ScIn3AlN5 (space group R3m), +1% uniaxial strain along [1-100]; r2SCAN; volume 14.4 Å³ per atom
ordered SrTe$_{0.8}$Se$_{0.2}$ (space group C2/m); r2SCAN; volume 36.3 Å³ per atom
ordered Cs$_{0.25}$K$_{0.25}$Rb$_{0.5}$LiTe (space group I4mm), (001)-plane biaxial strain: -1.5%; PET-OMat-S (machine-learned potential); volume 32.7 Å³ per atom
Sr2RuN2 (space group I4/mmm); PBEsol; volume 18.7 Å³ per atom
ordered In$_{0.375}$Ga$_{0.625}$P$_{0.25}$As$_{0.75}$ (space group R3m), (0001)-plane biaxial strain: +1.6%; r2SCAN+rVV10; volume 24.5 Å³ per atom
NbLiO$_{3}$ (space group P4mm); SCAN; volume 12.8 Å³ per atom [measured: NbLiO3 (R3c): volume 10.63 Å³/atom (293 K, diffraction)]
CoCuSr₂ (space group No. 160); LDA; volume 26.9 Å³ per atom
Mo$_{2}$Ti (space group Cmmm); PBEsol; volume 15.3 Å³ per atom